First-principles data

Li3AgS2 (space group Ibam) by r2SCAN+rVV10 -> aa component of the lattice thermal conductivity tensor at 300 K (BTE with r2SCAN force constants) 2.60 W/m·K, κ$_L$ along b at 300 K (r2SCAN, phonon BTE) 2.17 W/m·K, lattice thermal conductivity along the c axis at 300 K (BTE, r2SCAN) 3.51 W/m·K, mean free path above which phonons carry half of the heat at 300 K (Boltzmann transport, r²SCAN) 21.0 nm, direction-averaged phonon thermal conductivity of the isotopically pure crystal at 300 K from the Boltzmann transport equation with r2SCAN 2.80 W/m·K, four-phonon scattering fraction for heat-carrying modes at 300 K from the Boltzmann transport equation with r2SCAN 19.3 %
cubic ordered InSb$_{0.25}$P$_{0.75}$ (space group P-43m, cubic) by r2SCAN+rVV10 -> aa component of the lattice thermal conductivity tensor at 300 K (BTE with r2SCAN force constants) 18.62 W/m·K, κ$_L$ along b at 300 K (r2SCAN, phonon BTE) 18.62 W/m·K, lattice thermal conductivity along the c axis at 300 K (BTE, r2SCAN) 18.62 W/m·K, mean free path above which phonons carry half of the heat at 300 K (Boltzmann transport, r²SCAN) 275.1 nm, direction-averaged phonon thermal conductivity of the isotopically pure crystal at 300 K from the Boltzmann transport equation with r2SCAN 18.70 W/m·K, four-phonon scattering fraction for heat-carrying modes at 300 K from the Boltzmann transport equation with r2SCAN 18.1 %
B4 magnesium selenide by r2SCAN+rVV10 -> aa component of the lattice thermal conductivity tensor at 300 K (BTE with r2SCAN force constants) 21.99 W/m·K, κ$_L$ along b at 300 K (r2SCAN, phonon BTE) 21.99 W/m·K, lattice thermal conductivity along the c axis at 300 K (BTE, r2SCAN) 25.99 W/m·K, mean free path above which phonons carry half of the heat at 300 K (Boltzmann transport, r²SCAN) 80.0 nm, direction-averaged phonon thermal conductivity of the isotopically pure crystal at 300 K from the Boltzmann transport equation with r2SCAN 25.52 W/m·K, four-phonon scattering fraction for heat-carrying modes at 300 K from the Boltzmann transport equation with r2SCAN 19.0 %
orthorhombic ZrGeTe$_4$ (space group Cmc2$_1$, orthorhombic) by r2SCAN+rVV10 -> aa component of the lattice thermal conductivity tensor at 300 K (BTE with r2SCAN force constants) 7.42 W/m·K, κ$_L$ along b at 300 K (r2SCAN, phonon BTE) 1.03 W/m·K, lattice thermal conductivity along the c axis at 300 K (BTE, r2SCAN) 2.69 W/m·K, mean free path above which phonons carry half of the heat at 300 K (Boltzmann transport, r²SCAN) 50.8 nm, direction-averaged phonon thermal conductivity of the isotopically pure crystal at 300 K from the Boltzmann transport equation with r2SCAN 3.79 W/m·K, four-phonon scattering fraction for heat-carrying modes at 300 K from the Boltzmann transport equation with r2SCAN 4.7 %
monoclinic AgCdInS$_3$ (space group Cm, monoclinic) by r2SCAN+rVV10 -> aa component of the lattice thermal conductivity tensor at 300 K (BTE with r2SCAN force constants) 0.95 W/m·K, κ$_L$ along b at 300 K (r2SCAN, phonon BTE) 1.50 W/m·K, lattice thermal conductivity along the c axis at 300 K (BTE, r2SCAN) 0.87 W/m·K, mean free path above which phonons carry half of the heat at 300 K (Boltzmann transport, r²SCAN) 9.2 nm, direction-averaged phonon thermal conductivity of the isotopically pure crystal at 300 K from the Boltzmann transport equation with r2SCAN 1.11 W/m·K, four-phonon scattering fraction for heat-carrying modes at 300 K from the Boltzmann transport equation with r2SCAN 41.5 %
cubic ordered Ga$_{0.25}$Al$_{0.75}$As (space group P-43m, cubic) by DFT-r2SCAN -> aa component of the lattice thermal conductivity tensor at 300 K (BTE with r2SCAN force constants) 48.48 W/m·K, κ$_L$ along b at 300 K (r2SCAN, phonon BTE) 48.48 W/m·K, lattice thermal conductivity along the c axis at 300 K (BTE, r2SCAN) 48.48 W/m·K, mean free path above which phonons carry half of the heat at 300 K (Boltzmann transport, r²SCAN) 288.9 nm, direction-averaged phonon thermal conductivity of the isotopically pure crystal at 300 K from the Boltzmann transport equation with r2SCAN 49.28 W/m·K, four-phonon scattering fraction for heat-carrying modes at 300 K from the Boltzmann transport equation with r2SCAN 11.0 %
AgZn2InPo4 (space group I-42m) by DFT-r2SCAN (remark: without scattering by electrons) -> aa component of the lattice thermal conductivity tensor at 300 K (BTE with r2SCAN force constants) 2.07 W/m·K, κ$_L$ along b at 300 K (r2SCAN, phonon BTE) 2.07 W/m·K, lattice thermal conductivity along the c axis at 300 K (BTE, r2SCAN) 1.76 W/m·K, direction-averaged phonon thermal conductivity of the isotopically pure crystal at 300 K from the Boltzmann transport equation with r2SCAN 1.98 W/m·K, largest eigenvalue of κ$_{lat}$ (r2SCAN, phonon BTE, T = 300 K) 2.07 W/m·K
tetragonal Na$_2$Zn$_2$O$_3$ (space group P4$_3$2$_1$2, tetragonal) by DFT-r2SCAN -> aa component of the lattice thermal conductivity tensor at 300 K (BTE with r2SCAN force constants) 3.71 W/m·K, κ$_L$ along b at 300 K (r2SCAN, phonon BTE) 3.71 W/m·K, lattice thermal conductivity along the c axis at 300 K (BTE, r2SCAN) 3.56 W/m·K, mean free path above which phonons carry half of the heat at 300 K (Boltzmann transport, r²SCAN) 34.3 nm, direction-averaged phonon thermal conductivity of the isotopically pure crystal at 300 K from the Boltzmann transport equation with r2SCAN 3.68 W/m·K, four-phonon scattering fraction for heat-carrying modes at 300 K from the Boltzmann transport equation with r2SCAN 9.6 %
triclinic AgZn$_3$GaS$_5$ (space group P1, triclinic) by DFT-r2SCAN -> aa component of the lattice thermal conductivity tensor at 300 K (BTE with r2SCAN force constants) 5.35 W/m·K, κ$_L$ along b at 300 K (r2SCAN, phonon BTE) 3.98 W/m·K, lattice thermal conductivity along the c axis at 300 K (BTE, r2SCAN) 4.29 W/m·K, mean free path above which phonons carry half of the heat at 300 K (Boltzmann transport, r²SCAN) 218.9 nm, direction-averaged phonon thermal conductivity of the isotopically pure crystal at 300 K from the Boltzmann transport equation with r2SCAN 4.61 W/m·K, four-phonon scattering fraction for heat-carrying modes at 300 K from the Boltzmann transport equation with r2SCAN 17.1 %
orthorhombic Zn$_2$GaO$_2$N (space group Cmc2$_1$, orthorhombic) by DFT-r2SCAN -> aa component of the lattice thermal conductivity tensor at 300 K (BTE with r2SCAN force constants) 33.13 W/m·K, κ$_L$ along b at 300 K (r2SCAN, phonon BTE) 37.38 W/m·K, lattice thermal conductivity along the c axis at 300 K (BTE, r2SCAN) 40.20 W/m·K, mean free path above which phonons carry half of the heat at 300 K (Boltzmann transport, r²SCAN) 207.4 nm, direction-averaged phonon thermal conductivity of the isotopically pure crystal at 300 K from the Boltzmann transport equation with r2SCAN 38.99 W/m·K, four-phonon scattering fraction for heat-carrying modes at 300 K from the Boltzmann transport equation with r2SCAN 7.3 %
triclinic Ca$_4$Ti$_3$SnSi$_4$O$_{20}$ (space group P-1, triclinic) by DFT-r2SCAN -> aa component of the lattice thermal conductivity tensor at 300 K (BTE with r2SCAN force constants) 2.36 W/m·K, κ$_L$ along b at 300 K (r2SCAN, phonon BTE) 2.60 W/m·K, lattice thermal conductivity along the c axis at 300 K (BTE, r2SCAN) 2.24 W/m·K, mean free path above which phonons carry half of the heat at 300 K (Boltzmann transport, r²SCAN) 4.0 nm, direction-averaged phonon thermal conductivity of the isotopically pure crystal at 300 K from the Boltzmann transport equation with r2SCAN 2.36 W/m·K, four-phonon scattering fraction for heat-carrying modes at 300 K from the Boltzmann transport equation with r2SCAN 14.7 %
cubic ordered In$_{0.125}$Al$_{0.875}$As (space group F-43m, cubic) by r2SCAN+rVV10 -> aa component of the lattice thermal conductivity tensor at 300 K (BTE with r2SCAN force constants) 35.88 W/m·K, κ$_L$ along b at 300 K (r2SCAN, phonon BTE) 35.88 W/m·K, lattice thermal conductivity along the c axis at 300 K (BTE, r2SCAN) 35.88 W/m·K, mean free path above which phonons carry half of the heat at 300 K (Boltzmann transport, r²SCAN) 209.8 nm, direction-averaged phonon thermal conductivity of the isotopically pure crystal at 300 K from the Boltzmann transport equation with r2SCAN 35.96 W/m·K, four-phonon scattering fraction for heat-carrying modes at 300 K from the Boltzmann transport equation with r2SCAN 12.8 %
hexagonal perovskite Ba$_5$Ta$_4$O$_{15}$ by DFT-r2SCAN -> aa component of the lattice thermal conductivity tensor at 300 K (BTE with r2SCAN force constants) 3.87 W/m·K, κ$_L$ along b at 300 K (r2SCAN, phonon BTE) 3.87 W/m·K, lattice thermal conductivity along the c axis at 300 K (BTE, r2SCAN) 2.41 W/m·K, mean free path above which phonons carry half of the heat at 300 K (Boltzmann transport, r²SCAN) 13.5 nm, direction-averaged phonon thermal conductivity of the isotopically pure crystal at 300 K from the Boltzmann transport equation with r2SCAN 3.39 W/m·K, four-phonon scattering fraction for heat-carrying modes at 300 K from the Boltzmann transport equation with r2SCAN 7.7 %
Cu2CdSiSe3S (space group Cm) by DFT-r2SCAN -> aa component of the lattice thermal conductivity tensor at 300 K (BTE with r2SCAN force constants) 3.51 W/m·K, κ$_L$ along b at 300 K (r2SCAN, phonon BTE) 3.37 W/m·K, lattice thermal conductivity along the c axis at 300 K (BTE, r2SCAN) 3.15 W/m·K, mean free path above which phonons carry half of the heat at 300 K (Boltzmann transport, r²SCAN) 144.3 nm, direction-averaged phonon thermal conductivity of the isotopically pure crystal at 300 K from the Boltzmann transport equation with r2SCAN 3.30 W/m·K, four-phonon scattering fraction for heat-carrying modes at 300 K from the Boltzmann transport equation with r2SCAN 13.4 %
Ag2In2TeS3 (space group C2) by DFT-r2SCAN -> aa component of the lattice thermal conductivity tensor at 300 K (BTE with r2SCAN force constants) 0.71 W/m·K, κ$_L$ along b at 300 K (r2SCAN, phonon BTE) 0.69 W/m·K, lattice thermal conductivity along the c axis at 300 K (BTE, r2SCAN) 0.88 W/m·K, mean free path above which phonons carry half of the heat at 300 K (Boltzmann transport, r²SCAN) 23.9 nm, direction-averaged phonon thermal conductivity of the isotopically pure crystal at 300 K from the Boltzmann transport equation with r2SCAN 0.78 W/m·K, four-phonon scattering fraction for heat-carrying modes at 300 K from the Boltzmann transport equation with r2SCAN 30.0 %
tetragonal Cd$_5$Ga$_2$Se$_8$ (space group I-4m2, tetragonal) by r2SCAN+rVV10 -> aa component of the lattice thermal conductivity tensor at 300 K (BTE with r2SCAN force constants) 3.09 W/m·K, κ$_L$ along b at 300 K (r2SCAN, phonon BTE) 3.09 W/m·K, lattice thermal conductivity along the c axis at 300 K (BTE, r2SCAN) 3.72 W/m·K, mean free path above which phonons carry half of the heat at 300 K (Boltzmann transport, r²SCAN) 76.5 nm, direction-averaged phonon thermal conductivity of the isotopically pure crystal at 300 K from the Boltzmann transport equation with r2SCAN 3.35 W/m·K, four-phonon scattering fraction for heat-carrying modes at 300 K from the Boltzmann transport equation with r2SCAN 16.0 %
rhombohedral SrBi$_2$Te$_4$ (space group R-3m, rhombohedral) by r2SCAN+rVV10 -> aa component of the lattice thermal conductivity tensor at 300 K (BTE with r2SCAN force constants) 2.36 W/m·K, κ$_L$ along b at 300 K (r2SCAN, phonon BTE) 2.36 W/m·K, lattice thermal conductivity along the c axis at 300 K (BTE, r2SCAN) 0.81 W/m·K, mean free path above which phonons carry half of the heat at 300 K (Boltzmann transport, r²SCAN) 28.3 nm, direction-averaged phonon thermal conductivity of the isotopically pure crystal at 300 K from the Boltzmann transport equation with r2SCAN 1.85 W/m·K, four-phonon scattering fraction for heat-carrying modes at 300 K from the Boltzmann transport equation with r2SCAN 8.0 %
rhombohedral Sb$_2$Te$_3$ (antimony(III) telluride) (space group R-3m, rhombohedral) by r2SCAN+rVV10 -> aa component of the lattice thermal conductivity tensor at 300 K (BTE with r2SCAN force constants) 2.05 W/m·K, κ$_L$ along b at 300 K (r2SCAN, phonon BTE) 2.05 W/m·K, lattice thermal conductivity along the c axis at 300 K (BTE, r2SCAN) 0.72 W/m·K, mean free path above which phonons carry half of the heat at 300 K (Boltzmann transport, r²SCAN) 15.1 nm, direction-averaged phonon thermal conductivity of the isotopically pure crystal at 300 K from the Boltzmann transport equation with r2SCAN 1.62 W/m·K, four-phonon scattering fraction for heat-carrying modes at 300 K from the Boltzmann transport equation with r2SCAN 9.3 % [experiment: thermal conductivity = 4 W/(m K) (in the basal plane, bulk, approximate), thermal conductivity = 1 W/(m K) (along c, bulk, approximate)]
monoclinic BaMg$_3$TiN$_4$ (space group Cm, monoclinic) by DFT-r2SCAN -> aa component of the lattice thermal conductivity tensor at 300 K (BTE with r2SCAN force constants) 6.77 W/m·K, κ$_L$ along b at 300 K (r2SCAN, phonon BTE) 11.60 W/m·K, lattice thermal conductivity along the c axis at 300 K (BTE, r2SCAN) 6.75 W/m·K, mean free path above which phonons carry half of the heat at 300 K (Boltzmann transport, r²SCAN) 27.4 nm, direction-averaged phonon thermal conductivity of the isotopically pure crystal at 300 K from the Boltzmann transport equation with r2SCAN 8.33 W/m·K, four-phonon scattering fraction for heat-carrying modes at 300 K from the Boltzmann transport equation with r2SCAN 4.8 %
monoclinic Ga$_4$SiO$_8$ (space group C2/m, monoclinic) by DFT-r2SCAN -> aa component of the lattice thermal conductivity tensor at 300 K (BTE with r2SCAN force constants) 7.59 W/m·K, κ$_L$ along b at 300 K (r2SCAN, phonon BTE) 16.26 W/m·K, lattice thermal conductivity along the c axis at 300 K (BTE, r2SCAN) 9.76 W/m·K, mean free path above which phonons carry half of the heat at 300 K (Boltzmann transport, r²SCAN) 37.0 nm, direction-averaged phonon thermal conductivity of the isotopically pure crystal at 300 K from the Boltzmann transport equation with r2SCAN 11.40 W/m·K, four-phonon scattering fraction for heat-carrying modes at 300 K from the Boltzmann transport equation with r2SCAN 5.5 %
orthorhombic Bi$_2$TiO$_5$ (space group Cmc2$_1$, orthorhombic) by DFT-r2SCAN -> aa component of the lattice thermal conductivity tensor at 300 K (BTE with r2SCAN force constants) 1.12 W/m·K, κ$_L$ along b at 300 K (r2SCAN, phonon BTE) 1.31 W/m·K, lattice thermal conductivity along the c axis at 300 K (BTE, r2SCAN) 1.56 W/m·K, mean free path above which phonons carry half of the heat at 300 K (Boltzmann transport, r²SCAN) 5.0 nm, direction-averaged phonon thermal conductivity of the isotopically pure crystal at 300 K from the Boltzmann transport equation with r2SCAN 1.33 W/m·K, four-phonon scattering fraction for heat-carrying modes at 300 K from the Boltzmann transport equation with r2SCAN 20.7 %
SrLaInO4 (space group Pca21) by DFT-r2SCAN -> aa component of the lattice thermal conductivity tensor at 300 K (BTE with r2SCAN force constants) 3.53 W/m·K, κ$_L$ along b at 300 K (r2SCAN, phonon BTE) 2.70 W/m·K, lattice thermal conductivity along the c axis at 300 K (BTE, r2SCAN) 3.31 W/m·K, mean free path above which phonons carry half of the heat at 300 K (Boltzmann transport, r²SCAN) 45.3 nm, direction-averaged phonon thermal conductivity of the isotopically pure crystal at 300 K from the Boltzmann transport equation with r2SCAN 3.19 W/m·K, four-phonon scattering fraction for heat-carrying modes at 300 K from the Boltzmann transport equation with r2SCAN 4.7 %
orthorhombic Ga$_2$SiO$_4$F$_2$ (space group Pnma, orthorhombic) by DFT-r2SCAN -> aa component of the lattice thermal conductivity tensor at 300 K (BTE with r2SCAN force constants) 13.10 W/m·K, κ$_L$ along b at 300 K (r2SCAN, phonon BTE) 11.44 W/m·K, lattice thermal conductivity along the c axis at 300 K (BTE, r2SCAN) 12.14 W/m·K, mean free path above which phonons carry half of the heat at 300 K (Boltzmann transport, r²SCAN) 100.6 nm, direction-averaged phonon thermal conductivity of the isotopically pure crystal at 300 K from the Boltzmann transport equation with r2SCAN 12.30 W/m·K, four-phonon scattering fraction for heat-carrying modes at 300 K from the Boltzmann transport equation with r2SCAN 3.3 %
monticellite (calcium magnesium orthosilicate) (space group Pnma, orthorhombic) by DFT-r2SCAN -> aa component of the lattice thermal conductivity tensor at 300 K (BTE with r2SCAN force constants) 5.08 W/m·K, κ$_L$ along b at 300 K (r2SCAN, phonon BTE) 7.75 W/m·K, lattice thermal conductivity along the c axis at 300 K (BTE, r2SCAN) 7.66 W/m·K, mean free path above which phonons carry half of the heat at 300 K (Boltzmann transport, r²SCAN) 25.6 nm, direction-averaged phonon thermal conductivity of the isotopically pure crystal at 300 K from the Boltzmann transport equation with r2SCAN 6.93 W/m·K, four-phonon scattering fraction for heat-carrying modes at 300 K from the Boltzmann transport equation with r2SCAN 5.1 % [experiment: thermal conductivity = 3.31 W/(m K) (polycrystal, 98.3% dense, 308 K, steady state on a machined disk), thermal conductivity = 3.19 W/(m K) (monticellite, 298 K)]